Relaxed structures from a DFT study of Ir on Mg's site in MgAl2O4 (Fd-3m)

They can include metastable forms and reference structures, such as a clean host or a free molecule. Learned potentials proposed many of the starting structures, and made any amorphous part.

A periodic cell (Al52IrMg25O104, charge +3), relaxed in r2SCAN:
182
Lattice="12.1271 4.0424 0 4.0424 0 12.1271 0 -12.1271 4.0424" pbc="T T T"
Mg 9.108 1.002 1.005
O 10.019 -2.163 1.928
O 1.905 -2.128 1.898
O 4.153 0.105 1.904
O 12.243 0.076 1.903
Al 2.037 -4.077 2.029
Al 8.102 -2.038 2.033
Al 6.106 -0.02 2.032
Al 12.134 1.911 2.016
O 3.928 -4.159 2.128
O 6.187 -1.916 2.13
O 8.002 -0.119 2.133
O 10.26 2.167 2.106
Mg 7.044 -5.052 3.028
Mg 11.107 -1.017 3.034
Mg 3.051 -1.035 3.052
O 6.161 -8.207 3.939
O 3.926 -5.956 3.939
O 2.126 -4.145 3.927
O 7.989 -1.915 3.936
O 6.189 -0.108 3.925
O 12.042 2.164 3.892
Al 8.054 -8.094 4.031
Al 10 -6.065 4.049
Al 2.035 -6.04 4.042
O 12.065 -5.965 3.982
O 10.254 -4.194 3.957
Al 4.05 -4.041 4.044
Al 6.074 -2.027 4.047
Al 8.104 -0.003 4.039
Al 10.113 2.019 4.044
Al 12.133 -3.944 4.054
O 1.9 0.11 4.148
O 10.022 0.128 4.142
O 8.222 1.922 4.131
O 4.148 -10.237 4.159
O 1.903 -7.988 4.165
O 10.024 -7.96 4.168
O 8.165 -6.18 4.158
O 5.953 -3.934 4.158
O 4.162 -2.135 4.154
O 12.242 -2.108 4.161
Ir 0.989 -11.146 5.023
Mg 5.053 0.999 5.038
Mg 5.042 -7.079 5.055
Mg 9.095 -3.037 5.062
Mg 13.14 1.012 5.06
O 5.981 -10.229 5.949
O 8.169 -7.973 5.947
O 10.007 -6.183 5.949
O 8.21 0.121 5.939
O 10.015 1.929 5.938
O 1.908 -6.151 5.957
O 4.15 -3.928 5.952
O 12.24 -3.942 5.952
O 5.954 -2.132 5.953
Al 8.096 2.026 6.048
O 2.08 -10.056 6.127
Al 4.136 -10.126 6.055
O 3.887 -8.247 6.148
Al 10.004 -8.083 6.063
Al 2.01 -7.996 6.06
Al 8.049 -6.052 6.081
Al 6.055 -4.039 6.068
Al 4.045 -2.027 6.06
Al 12.115 -1.992 6.083
Al 10.112 0.011 6.067
Al 14.154 4.026 6.094
O 12.07 -8.151 6.164
O 6.158 -5.958 6.176
O 7.974 -4.158 6.179
O 2.127 -1.909 6.18
O 10.216 -1.909 6.173
O 3.927 -0.108 6.165
O 12.016 -0.101 6.18
Mg 7.092 -1.014 7.04
Mg 7.075 -9.103 7.084
Mg 3.036 -5.031 7.08
Mg 11.09 -5.029 7.107
O 3.888 -10.029 7.93
O 2.104 -8.246 7.934
O 10.254 -8.177 7.936
O 7.969 -5.964 7.976
O 6.168 -4.158 7.981
O 3.94 -1.909 7.979
O 12.013 -1.914 7.978
O 10.211 -0.109 7.978
Al 4.036 -8.095 8.077
Al 6.047 -6.07 8.08
Al 8.071 -4.041 8.096
Al 10.097 -2.013 8.094
Al 4.038 -0.02 8.056
Al 12.126 0.003 8.097
Al 14.15 2.01 8.093
Al 2.009 -10.122 8.178
Al 12.132 -8.082 8.19
O 5.931 -7.994 8.17
O 4.128 -6.198 8.177
O 12.239 -6.185 8.193
O 9.978 -3.92 8.214
O 8.177 -2.118 8.213
O 5.955 0.107 8.162
O 14.038 0.107 8.201
O 12.243 1.909 8.207
Mg 9.099 -7.074 9.099
Mg 5.05 -3.039 9.097
Mg 13.133 -3.039 9.093
Mg 9.096 1.011 9.097
O 4.136 -8.005 9.969
O 12.236 -7.978 10.029
O 5.937 -6.197 9.98
O 14.032 -6.185 10.022
O 8.174 -3.922 10.014
O 9.98 -2.12 10.017
Al 6.07 -0.003 9.998
O 4.174 0.118 10.023
O 12.242 0.105 10.004
O 14.039 1.897 9.999
Al 6.06 -8.097 10.087
Al 4.032 -6.087 10.094
Al 12.113 -6.055 10.142
Al 10.099 -4.039 10.122
Al 8.086 -2.027 10.107
Al 14.147 -0.016 10.106
Al 12.134 2.014 10.107
O 6.177 -10.003 10.19
O 7.974 -8.198 10.204
O 10.216 -5.954 10.22
O 3.938 -4.169 10.219
O 12.02 -4.157 10.224
O 14.256 -1.93 10.218
O 10.22 2.121 10.223
O 6.152 -1.878 10.255
O 7.94 -0.095 10.255
Mg 3.031 -9.092 11.115
Mg 11.111 -9.107 11.149
Mg 7.073 -5.097 11.099
Mg 11.153 -1.035 11.119
Mg 15.139 3.005 11.095
O 7.974 -10.007 12.007
O 6.164 -8.211 12.005
O 14.269 -8.194 12.034
O 3.933 -5.986 12.013
O 12.015 -5.956 12.033
O 10.215 -4.153 12.025
O 7.937 -1.883 12.039
O 14.271 -0.128 12.026
O 12.032 2.136 12.027
Al 6.081 -10.102 12.085
Al 8.086 -8.088 12.119
Al 10.097 -6.068 12.137
Al 4.035 -4.092 12.112
Al 12.127 -4.052 12.144
Al 6.063 -2.138 12.126
Al 14.154 -2.046 12.131
O 6.168 -0.073 12.068
Al 8.194 -0.006 12.135
Al 10.135 2.02 12.116
O 4.161 -10.23 12.211
O 9.992 -7.978 12.241
O 8.189 -6.183 12.239
O 5.951 -3.973 12.235
O 4.167 -2.117 12.247
O 10.034 0.102 12.239
O 14.052 -3.963 12.261
O 12.254 -2.152 12.255
Mg 5.061 -7.09 13.137
Mg 13.134 -7.079 13.146
Mg 9.098 -3.036 13.146
O 5.949 -10.232 14.05
Al 4.05 -10.113 14.045
O 8.193 -7.981 14.031
O 9.987 -6.184 14.043
Al 10.099 -8.091 14.144
Al 8.086 -6.075 14.148
O 12.255 -3.957 14.063
Al 14.149 -4.053 14.152
O 3.957 -8.24 14.299
O 12.018 -8.193 14.27
O 6.167 -5.97 14.268
O 14.301 -5.983 14.301
Mg 7.095 -9.082 15.145

A periodic cell (Al52IrMg25O104, charge -1, atomic moments summing to 1.8 μB), relaxed in r2SCAN:
182
Lattice="12.1271 4.0424 0 4.0424 0 12.1271 0 -12.1271 4.0424" pbc="T T T"
Al 6.064 2.015 0.003
Mg 9.09 1.009 1.012
O 1.925 -2.148 1.886
O 10.016 -2.144 1.92
O 4.169 0.087 1.887
O 12.241 0.113 1.911
Al 2.021 -4.046 2.022
Al 8.1 -2.04 2.036
Al 6.07 -0.008 2.02
Al 12.131 2.054 1.999
O 3.936 -4.161 2.125
O 6.188 -1.925 2.132
O 7.985 -0.123 2.136
O 10.201 2.114 2.137
Mg 7.058 -5.05 3.042
Mg 3.007 -0.99 2.993
Mg 11.112 -0.992 3.036
O 6.153 -8.201 3.937
O 3.942 -5.94 3.93
O 2.139 -4.133 3.926
O 10.112 -4.045 3.934
O 7.966 -1.903 3.944
O 6.175 -0.108 3.928
O 12.026 2.129 3.921
Al 4.042 -4.032 4.034
Al 6.057 -2.016 4.039
Al 8.089 0 4.047
Al 10.117 2.017 4.043
O 4.172 -10.245 4.132
Al 8.057 -8.086 4.072
Al 2.032 -6.038 4.064
O 4.144 -2.115 4.137
O 9.939 -7.955 4.204
O 1.902 -7.918 4.201
O 8.133 -6.17 4.188
Al 10.018 -6.017 4.179
O 5.945 -3.923 4.155
Al 12.087 -3.95 4.176
O 12.243 -2.066 4.182
O 1.912 0.106 4.15
O 10 0.114 4.166
O 8.192 1.903 4.159
Ir 0.939 -11.044 4.437
O 11.686 -5.617 4.713
Mg 5.052 1.006 5.045
Mg 13.149 1.031 5.047
Mg 5.038 -7.074 5.054
Mg 9.059 -2.985 5.116
O 4.148 -3.915 5.948
O 5.95 -2.125 5.945
O 5.943 -10.235 5.951
Al 4.008 -10.119 6.043
O 8.111 -8.019 5.969
O 1.966 -6.091 5.965
Al 4.035 -2.017 6.05
O 8.201 0.111 5.957
O 10.002 1.916 5.961
Al 10.06 -8.091 6.098
Al 2.032 -8.043 6.098
O 9.801 -6.221 6.104
Al 7.997 -6.1 6.115
Al 6.048 -4.034 6.078
O 12.292 -3.734 6.102
Al 12.176 -1.929 6.114
Al 10.113 0.019 6.084
Al 14.144 4.043 6.055
O 2.128 -9.941 6.184
O 3.948 -8.186 6.187
O 11.958 -8.191 6.181
O 6.124 -5.948 6.198
O 7.939 -4.156 6.189
O 2.129 -1.903 6.184
O 10.236 -1.871 6.191
O 3.933 -0.109 6.165
O 12.033 -0.054 6.203
Mg 11.2 -5.131 6.884
Mg 7.031 -9.125 7.102
Mg 3.059 -5.013 7.113
Mg 7.111 -1.046 7.059
O 3.935 -10.009 7.968
O 2.159 -8.181 8.008
O 10.197 -8.224 8.005
O 7.91 -5.964 8.019
O 6.157 -4.146 7.986
O 3.938 -1.924 7.955
O 12.045 -1.841 8.023
O 10.226 -0.093 7.991
Al 2.009 -10.11 8.054
Al 4.042 -8.097 8.097
Al 12.126 -8.072 8.052
Al 6.032 -6.053 8.118
Al 8.11 -4.069 8.078
Al 10.145 -2.042 8.081
Al 4.062 -0.02 8.055
Al 12.131 0.039 8.122
O 5.986 0.082 8.135
Al 14.162 2.042 8.111
O 5.94 -7.975 8.216
O 4.141 -6.172 8.227
O 12.235 -6.172 8.193
O 10.045 -3.973 8.154
O 8.235 -2.164 8.18
O 14.052 0.139 8.231
O 12.252 1.94 8.225
Mg 9.097 -7.064 9.087
Mg 5.033 -3.04 9.103
Mg 13.135 -3.035 9.093
Mg 9.107 1.029 9.094
O 4.215 0.015 9.922
O 4.152 -7.988 10.017
O 12.242 -7.983 9.99
O 5.937 -6.177 10.024
O 14.047 -6.183 9.991
O 8.238 -3.974 9.981
O 10.044 -2.172 9.983
Al 6.141 -0.076 10.02
O 12.254 0.137 10.029
O 14.065 1.946 10.037
Al 8.096 -10.097 10.099
Al 6.062 -8.082 10.118
Al 4.032 -6.081 10.133
Al 12.143 -6.081 10.099
Al 10.147 -4.08 10.075
Al 8.139 -2.072 10.091
Al 14.157 0.015 10.137
Al 12.146 2.046 10.133
O 6.177 -9.996 10.206
O 7.972 -8.185 10.221
O 10.237 -5.98 10.229
O 3.932 -4.17 10.237
O 12.051 -4.174 10.233
O 6.234 -1.979 10.172
O 14.252 -1.922 10.242
O 8.045 -0.169 10.172
O 10.228 2.134 10.221
Mg 3.039 -9.121 11.124
Mg 11.126 -9.088 11.123
Mg 7.096 -5.071 11.11
Mg 11.147 -1.037 11.11
Mg 15.194 3.11 11.189
O 6.318 -0.257 11.93
O 7.993 -9.997 11.995
O 6.168 -8.207 12.027
O 14.272 -8.181 12.023
O 3.935 -5.98 12.05
O 12.045 -5.982 12.037
O 10.242 -4.181 12.016
O 8.038 -1.976 11.988
O 14.261 -0.123 12.039
O 12.009 2.132 12.03
Al 6.088 -10.124 12.097
Al 8.081 -8.093 12.14
Al 10.121 -6.081 12.137
Al 4.045 -4.056 12.143
Al 12.148 -4.073 12.143
Al 6.102 -2.091 12.104
Al 14.158 -2.041 12.148
Al 8.152 -0.044 12.104
O 8.199 -6.187 12.247
O 5.965 -3.968 12.233
O 4.174 -2.158 12.219
O 10.032 0.089 12.23
O 4.172 -10.232 12.255
O 9.992 -7.987 12.253
O 14.073 -3.973 12.289
O 12.254 -2.159 12.25
Mg 9.128 -3.066 13.141
Mg 5.042 -7.12 13.191
Mg 13.184 -7.066 13.197
O 6.052 -10.276 13.964
O 9.99 -6.183 14.048
O 12.246 -3.961 14.044
O 8.17 -7.994 14.059
Al 4.132 -10.193 14.178
Al 10.094 -8.092 14.163
Al 8.077 -6.077 14.156
Al 14.168 -4.064 14.209
O 12.015 -8.178 14.282
O 6.166 -5.956 14.27
O 3.984 -8.284 14.392
O 14.349 -6.004 14.393
Mg 7.008 -9.124 15.219

A periodic cell (Al52IrMg25O104, charge -3), relaxed in r2SCAN:
182
Lattice="12.1271 4.0424 0 4.0424 0 12.1271 0 -12.1271 4.0424" pbc="T T T"
Mg 9.081 1.029 0.98
O 1.91 -2.158 1.895
O 9.995 -2.126 1.88
O 4.175 0.099 1.901
O 12.227 0.105 1.9
Al 2.007 -4.045 2.003
Al 8.093 -2.033 2.001
Al 6.063 0.006 1.999
Al 12.116 2.058 1.996
O 3.926 -4.165 2.1
O 6.182 -1.916 2.106
O 7.978 -0.117 2.106
O 10.176 2.099 2.134
Mg 7.068 -5.054 3.012
Mg 2.98 -0.97 2.967
Mg 11.106 -1.011 3.017
O 6.138 -8.189 3.918
O 3.938 -5.928 3.907
O 2.135 -4.13 3.904
O 10.088 -4.018 3.879
O 7.963 -1.901 3.913
O 6.177 -0.109 3.904
O 12.005 2.103 3.929
Al 4.041 -4.033 3.997
Al 6.053 -2.014 4.006
Al 8.088 -0.001 4.02
Al 10.113 2.009 4.023
O 4.175 -10.229 4.139
Al 8.033 -8.076 4.066
Al 2.027 -6.024 4.062
Al 10.042 -6.044 4.136
Al 12.113 -3.972 4.136
O 5.947 -3.92 4.116
O 4.135 -2.117 4.092
O 1.895 0.114 4.137
O 9.993 0.1 4.146
O 8.188 1.9 4.131
Ir 0.826 -10.932 4.25
O 9.88 -7.969 4.21
O 1.916 -7.863 4.216
O 8.127 -6.158 4.18
O 12.235 -2.061 4.183
O 11.619 -5.548 4.798
Mg 5.024 -7.065 5.031
Mg 5.06 1.003 5.021
Mg 13.134 1.013 5.029
Mg 9.065 -2.985 5.087
O 5.943 -10.224 5.946
O 4.143 -3.914 5.901
O 5.943 -2.123 5.898
O 8.199 0.11 5.921
O 10 1.914 5.932
Al 4.002 -10.1 6.048
O 8.072 -8.011 5.965
O 1.964 -6.048 5.966
Al 6.041 -4.02 6.048
Al 4.013 -2.022 6
Al 10.058 -8.095 6.093
Al 2.035 -8.04 6.103
O 9.774 -6.242 6.127
Al 7.988 -6.095 6.096
O 12.317 -3.707 6.133
O 2.106 -1.908 6.14
Al 12.177 -1.921 6.109
O 3.909 -0.117 6.088
Al 10.098 0.022 6.071
O 2.173 -9.914 6.228
O 3.96 -8.153 6.195
O 11.931 -8.237 6.217
O 6.111 -5.925 6.175
O 7.931 -4.134 6.171
O 10.223 -1.866 6.187
O 12.013 -0.048 6.197
Mg 11.213 -5.144 6.825
Mg 7.11 -1.053 7.019
Mg 7.014 -9.115 7.1
Mg 3.057 -4.977 7.103
O 3.919 -1.949 7.868
Al 2.01 -10.093 8.045
O 3.96 -9.98 7.988
O 2.168 -8.15 8.026
O 10.17 -8.236 8.009
Al 12.108 -8.076 8.034
O 7.888 -5.93 8.005
O 6.133 -4.109 7.964
O 12.024 -1.815 8.027
O 10.202 -0.069 7.985
Al 4.082 -0.012 7.955
O 5.979 0.087 8.01
Al 4.041 -8.073 8.091
Al 6.018 -6.016 8.098
Al 8.098 -4.045 8.06
O 10.032 -3.958 8.139
Al 10.129 -2.026 8.072
Al 12.113 0.062 8.115
Al 14.161 2.063 8.097
O 5.938 -7.934 8.196
O 12.221 -6.163 8.18
O 4.136 -6.137 8.212
O 8.222 -2.146 8.171
O 14.037 0.159 8.219
O 12.239 1.956 8.207
Mg 9.09 -7.036 9.048
Mg 5.011 -2.977 9.09
Mg 13.124 -3.013 9.078
Mg 9.049 1.056 9.085
O 4.205 -0.068 9.724
O 4.152 -7.953 10.002
O 12.219 -7.972 9.969
O 14.03 -6.173 9.973
O 5.932 -6.14 10.001
O 8.222 -3.95 9.965
O 10.023 -2.154 9.971
O 12.245 0.162 10.018
O 14.072 1.99 10.029
Al 8.1 -10.079 10.056
O 6.185 -9.965 10.13
Al 14.12 -8.086 10.065
Al 6.067 -8.048 10.086
Al 4.026 -6.051 10.113
Al 12.127 -6.069 10.072
Al 10.127 -4.062 10.057
Al 8.101 -2.033 10.089
Al 6.066 0.001 10.088
Al 14.154 0.064 10.124
Al 12.152 2.074 10.121
O 7.975 -8.158 10.177
O 10.22 -5.961 10.206
O 12.031 -4.158 10.211
O 3.924 -4.143 10.217
O 6.215 -1.953 10.178
O 14.246 -1.893 10.219
O 8.02 -0.147 10.179
O 10.214 2.142 10.201
Mg 3.034 -9.106 11.094
Mg 11.107 -9.082 11.101
Mg 7.086 -5.046 11.099
Mg 11.123 -1.008 11.088
Mg 15.347 3.316 11.251
O 8.017 -9.976 11.912
Al 6.082 -10.142 11.998
O 6.17 -8.182 11.962
O 14.252 -8.18 11.958
O 3.927 -5.961 12.024
O 12.031 -5.974 12.014
O 10.226 -4.171 11.995
O 8.029 -1.969 11.988
O 6.305 -0.246 11.986
O 14.25 -0.111 12.017
O 11.982 2.14 12.012
Al 8.063 -8.092 12.124
Al 10.106 -6.075 12.117
Al 12.136 -4.061 12.116
Al 4.034 -4.034 12.129
Al 6.079 -2.054 12.108
Al 14.145 -2.024 12.119
Al 8.112 -0.023 12.111
O 4.166 -10.223 12.182
O 9.98 -7.975 12.233
O 8.187 -6.177 12.225
O 5.955 -3.954 12.222
O 14.054 -3.952 12.242
O 4.156 -2.162 12.22
O 12.235 -2.141 12.211
O 10.014 0.101 12.22
Mg 9.115 -3.06 13.127
Mg 5.047 -7.123 13.154
Mg 13.186 -7.077 13.164
O 6.135 -10.267 13.766
O 8.137 -8.007 14.046
O 9.975 -6.179 14.027
O 12.224 -3.944 14.004
Al 10.058 -8.093 14.148
Al 8.056 -6.098 14.139
Al 4.185 -10.245 14.199
Al 14.172 -4.067 14.173
O 3.959 -8.232 14.345
O 11.99 -8.163 14.262
O 14.298 -5.978 14.345
O 6.153 -5.949 14.251
Mg 6.795 -9.284 15.289
Al 10.082 -10.099 16.156

A periodic cell (Al52IrMg25O104, charge -2, atomic moments summing to 0.9 μB), relaxed in r2SCAN:
182
Lattice="12.1271 4.0424 0 4.0424 0 12.1271 0 -12.1271 4.0424" pbc="T T T"
Mg 9.082 1.036 0.991
O 10.026 -2.154 1.934
O 1.911 -2.13 1.896
O 4.167 0.112 1.916
O 12.236 0.131 1.906
Al 2.02 -4.017 2
Al 8.107 -2.027 2.024
Al 6.065 -0.006 2.008
Al 12.12 2.066 1.996
O 3.935 -4.141 2.104
O 6.195 -1.914 2.127
O 7.99 -0.119 2.124
O 10.178 2.098 2.157
Mg 7.063 -5.059 3.003
Mg 2.996 -0.973 2.99
Mg 11.134 -0.994 3.034
O 11.647 -6.775 3.578
O 6.111 -8.207 3.929
O 3.96 -5.898 3.912
O 2.144 -4.108 3.911
O 8.006 -1.919 3.934
O 6.194 -0.114 3.923
O 12.011 2.137 3.932
Al 10.014 -6.169 4.009
O 10.276 -4.252 3.969
Al 4.06 -4.016 4.007
Al 6.08 -2.017 4.028
Al 8.102 0 4.036
Al 10.109 2.027 4.038
Al 7.982 -8.122 4.078
O 8.123 -6.196 4.142
Al 2.046 -5.989 4.061
O 5.967 -3.916 4.125
O 4.155 -2.111 4.112
O 1.909 0.129 4.148
O 4.155 -10.22 4.159
O 9.779 -8.126 4.203
O 2.041 -7.817 4.231
Al 12.22 -4.066 4.187
O 12.26 -2.097 4.165
O 10.005 0.115 4.158
O 8.187 1.907 4.155
Ir 0.852 -10.344 4.913
Mg 5.031 -7.047 5.043
Mg 9.154 -3.058 5.047
Mg 13.139 1.036 5.031
Mg 5.077 1.001 5.05
O 9.901 -6.223 5.938
O 4.166 -3.914 5.918
O 5.963 -2.125 5.922
O 8.199 0.117 5.943
O 5.955 -10.226 5.959
O 8.087 -7.977 5.992
O 1.966 -6.034 5.983
Al 6.073 -4.028 6.049
Al 4.035 -2.026 6.018
O 9.988 1.923 5.952
Al 14.135 4.035 6.04
Al 4.07 -10.092 6.08
Al 10.055 -8.114 6.064
Al 2.064 -7.964 6.137
Al 8.048 -6.081 6.063
O 7.975 -4.148 6.15
O 12.3 -3.693 6.116
Al 12.168 -1.907 6.089
O 3.932 -0.125 6.124
Al 10.1 0.021 6.069
O 11.936 -8.222 6.173
O 3.983 -8.141 6.229
O 6.15 -5.928 6.174
O 2.126 -1.91 6.153
O 10.231 -1.87 6.165
O 12.018 -0.042 6.183
O 2.245 -9.892 6.284
Mg 11.259 -5.15 6.859
Mg 7.121 -1.049 7.043
Mg 7.033 -9.107 7.111
Mg 3.077 -4.972 7.117
O 3.938 -1.952 7.9
O 3.972 -9.971 8.018
O 10.181 -8.202 7.989
O 2.176 -8.136 8.043
Al 12.117 -8.061 8.029
O 7.956 -5.941 7.974
O 6.178 -4.127 7.962
O 12.031 -1.821 8.014
O 10.213 -0.083 7.971
Al 4.087 -0.044 7.997
Al 2.035 -10.078 8.118
Al 4.065 -8.06 8.118
Al 6.062 -6.031 8.095
Al 8.129 -4.05 8.055
O 10.055 -3.965 8.136
Al 10.141 -2.034 8.064
O 6.007 0.097 8.093
Al 12.121 0.051 8.109
Al 14.162 2.044 8.1
O 5.96 -7.943 8.225
O 12.248 -6.157 8.216
O 4.165 -6.133 8.224
O 8.241 -2.154 8.169
O 14.042 0.153 8.222
O 12.238 1.947 8.209
Mg 9.087 -7.056 9.081
Mg 5.042 -3.013 9.089
Mg 13.125 -2.995 9.099
Mg 9.078 1.022 9.078
O 4.222 -0.049 9.793
O 12.229 -7.974 9.984
O 4.163 -7.947 10.023
O 14.041 -6.175 10.009
O 5.959 -6.144 10.012
O 8.238 -3.952 9.966
O 10.035 -2.153 9.974
O 12.24 0.147 10.017
O 14.057 1.973 10.03
Al 8.084 -10.092 10.095
Al 6.068 -8.057 10.122
Al 12.123 -6.067 10.093
Al 4.044 -6.041 10.127
Al 10.137 -4.058 10.066
Al 8.117 -2.037 10.091
Al 6.088 -0.047 10.066
Al 14.154 0.053 10.13
Al 12.129 2.05 10.126
O 6.179 -9.975 10.193
O 7.971 -8.174 10.217
O 10.215 -5.958 10.211
O 12.037 -4.151 10.222
O 3.931 -4.138 10.226
O 6.23 -1.969 10.163
O 14.259 -1.884 10.229
O 8.016 -0.138 10.174
O 10.189 2.128 10.201
Mg 3.03 -9.09 11.112
Mg 11.107 -9.085 11.108
Mg 7.088 -5.02 11.112
Mg 11.117 -1.006 11.11
Mg 15.244 3.252 11.203
O 6.224 -0.184 11.931
O 7.978 -9.983 11.991
O 6.16 -8.194 12.018
O 14.264 -8.204 11.979
O 12.003 -5.963 12.005
O 3.941 -5.945 12.041
O 10.229 -4.156 12.011
O 8.013 -1.946 11.995
O 14.258 -0.106 12.032
O 11.938 2.098 12.02
Al 6.071 -10.129 12.095
Al 8.063 -8.084 12.138
Al 10.095 -6.063 12.119
Al 4.043 -4.012 12.133
Al 12.142 -4.049 12.131
Al 6.065 -1.998 12.104
Al 14.16 -2.017 12.135
Al 8.047 -0.012 12.118
Al 10.065 1.998 12.109
O 4.155 -10.244 12.179
O 9.974 -7.976 12.235
O 8.182 -6.171 12.233
O 5.952 -3.921 12.226
O 14.058 -3.917 12.237
O 4.145 -2.123 12.218
O 12.249 -2.125 12.24
O 9.983 0.092 12.233
Mg 13.094 -7.127 13.097
Mg 9.116 -3.031 13.129
Mg 5.037 -7.105 13.184
O 5.955 -10.274 13.954
O 9.973 -6.183 14.028
O 12.242 -3.923 14.043
Al 4.019 -10.222 14.074
Al 10.057 -8.102 14.149
O 8.14 -7.994 14.052
Al 8.064 -6.068 14.144
O 14.145 -5.928 14.14
Al 14.177 -4.081 14.167
O 3.977 -8.306 14.333
O 11.963 -8.196 14.261
O 6.164 -5.93 14.256
Mg 6.925 -9.172 15.236

A periodic cell (Al52IrMg25O104, atomic moments summing to 2.7 μB), relaxed in r2SCAN:
182
Lattice="12.1271 4.0424 0 4.0424 0 12.1271 0 -12.1271 4.0424" pbc="T T T"
Mg 9.084 1.005 1.005
O 1.908 -2.138 1.906
O 9.987 -2.121 1.905
O 4.159 0.115 1.906
O 12.235 0.097 1.91
Al 2.023 -4.045 2.021
Al 8.078 -2.016 2.02
Al 6.066 0.001 2.023
Al 12.115 1.988 2.032
O 3.932 -4.153 2.129
O 6.17 -1.908 2.13
O 7.971 -0.109 2.134
O 10.191 2.11 2.142
Mg 7.067 -5.044 3.025
Mg 3.019 -0.997 3.019
Mg 11.104 -1.008 3.032
O 6.173 -8.195 3.931
O 3.933 -5.948 3.933
O 11.941 -5.876 3.857
O 2.131 -4.151 3.93
O 10.192 -4.126 3.918
O 7.968 -1.909 3.932
O 6.17 -0.107 3.933
Al 8.08 -8.083 4.038
Al 2.024 -6.058 4.04
Al 10.07 -6.049 4.028
Al 4.04 -4.036 4.039
Al 12.116 -4.006 4.03
Al 6.057 -2.016 4.04
Al 8.08 -0.001 4.047
O 12.004 2.109 3.955
O 8.179 -6.17 4.148
O 5.949 -3.927 4.149
O 4.145 -2.125 4.147
Al 10.094 2.012 4.053
O 4.161 -10.218 4.154
O 1.909 -7.965 4.156
O 9.988 -7.968 4.153
O 12.237 -2.115 4.152
O 1.906 0.114 4.162
O 9.988 0.105 4.16
O 8.186 1.908 4.161
Mg 5.061 -7.063 5.047
Ir 1.012 -11.117 5.053
Mg 9.088 -3.02 5.055
Mg 5.06 1.008 5.064
Mg 13.142 1.004 5.06
O 9.987 -6.175 5.947
O 12.242 -3.922 5.95
O 5.967 -10.213 5.954
O 8.18 -7.973 5.952
O 1.914 -6.157 5.954
O 4.149 -3.927 5.951
O 5.95 -2.128 5.95
O 8.191 0.108 5.958
O 9.989 1.907 5.963
Al 4.077 -10.092 6.074
Al 10.07 -8.094 6.073
Al 2.034 -8.048 6.076
Al 8.079 -6.059 6.062
Al 6.062 -4.038 6.061
Al 4.038 -2.018 6.06
Al 12.127 -2.014 6.066
Al 10.104 -0.001 6.068
Al 14.148 4.041 6.069
O 11.941 -8.269 6.25
O 3.957 -8.168 6.186
O 6.173 -5.946 6.172
O 7.973 -4.15 6.167
O 2.129 -1.91 6.176
O 10.219 -1.909 6.172
O 3.93 -0.109 6.175
O 12.018 -0.109 6.177
O 2.207 -9.919 6.25
Mg 7.073 -9.093 7.086
Mg 11.131 -5.067 7.059
Mg 3.037 -5.045 7.079
Mg 7.077 -1.018 7.072
O 3.956 -9.982 7.998
O 2.144 -8.169 7.998
O 10.189 -8.206 7.996
O 7.975 -5.952 7.97
O 6.176 -4.149 7.969
O 3.933 -1.91 7.972
O 12.022 -1.907 7.974
O 10.22 -0.111 7.975
Al 2.032 -10.093 8.121
Al 4.053 -8.071 8.095
Al 12.113 -8.095 8.12
Al 6.067 -6.056 8.085
Al 8.092 -4.045 8.076
Al 10.113 -2.026 8.079
Al 4.04 -0.001 8.081
Al 12.129 0.003 8.086
Al 14.15 2.025 8.088
O 5.961 -7.964 8.202
O 4.158 -6.161 8.2
O 12.24 -6.177 8.205
O 10.005 -3.94 8.184
O 8.204 -2.139 8.183
O 5.954 0.111 8.181
O 14.041 0.116 8.197
O 12.239 1.915 8.197
Mg 9.085 -7.069 9.102
Mg 5.049 -3.038 9.085
Mg 13.134 -3.022 9.104
Mg 9.104 1.016 9.086
O 4.157 -7.964 10.003
O 12.234 -7.976 10.011
O 5.957 -6.166 9.998
O 14.038 -6.172 10.012
O 8.203 -3.942 9.985
O 10.007 -2.14 9.986
O 4.155 0.115 9.988
O 12.24 0.115 9.996
O 14.043 1.92 10
Al 8.081 -10.105 10.111
Al 6.066 -8.078 10.11
Al 4.043 -6.056 10.107
Al 12.124 -6.063 10.113
Al 10.11 -4.048 10.098
Al 8.097 -2.032 10.092
Al 6.076 -0.01 10.07
Al 14.15 0.008 10.108
Al 12.131 2.027 10.106
O 6.173 -9.99 10.22
O 7.974 -8.192 10.222
O 10.215 -5.957 10.217
O 12.018 -4.154 10.215
O 3.933 -4.148 10.217
O 6.188 -1.933 10.19
O 14.257 -1.902 10.216
O 7.999 -0.122 10.19
O 10.218 2.132 10.215
Mg 3.031 -9.081 11.117
Mg 11.109 -9.1 11.122
Mg 7.083 -5.052 11.113
Mg 11.117 -1.012 11.106
Mg 15.171 3.045 11.128
O 6.25 -0.185 11.94
O 7.973 -9.994 12.019
O 6.172 -8.191 12.019
O 14.258 -8.194 12.017
O 12.011 -5.952 12.018
O 3.928 -5.949 12.015
O 10.213 -4.155 12.013
O 7.999 -1.934 12.002
O 14.256 -0.106 12.017
O 12.017 2.135 12.015
Al 6.064 -10.101 12.124
Al 8.081 -8.085 12.132
Al 10.103 -6.064 12.128
Al 4.039 -4.045 12.125
Al 12.121 -4.039 12.124
Al 6.076 -2.055 12.114
Al 14.143 -2.015 12.123
Al 8.12 -0.011 12.113
Al 10.111 2.024 12.124
O 4.151 -10.213 12.224
O 9.992 -7.976 12.241
O 8.192 -6.174 12.24
O 5.954 -3.945 12.236
O 14.03 -3.923 12.229
O 4.156 -2.138 12.24
O 12.231 -2.126 12.233
O 10.01 0.111 12.235
Mg 5.057 -7.061 13.129
Mg 13.128 -7.077 13.129
Mg 9.103 -3.039 13.141
O 5.95 -10.217 14.031
O 8.189 -7.977 14.044
O 9.993 -6.174 14.04
O 12.226 -3.924 14.031
Al 4.03 -10.092 14.114
Al 10.101 -8.086 14.15
Al 14.136 -4.029 14.136
O 3.92 -8.168 14.235
Al 8.083 -6.065 14.151
O 14.234 -5.938 14.233
O 12.014 -8.192 14.257
O 6.174 -5.951 14.259
Mg 7.062 -9.105 15.171
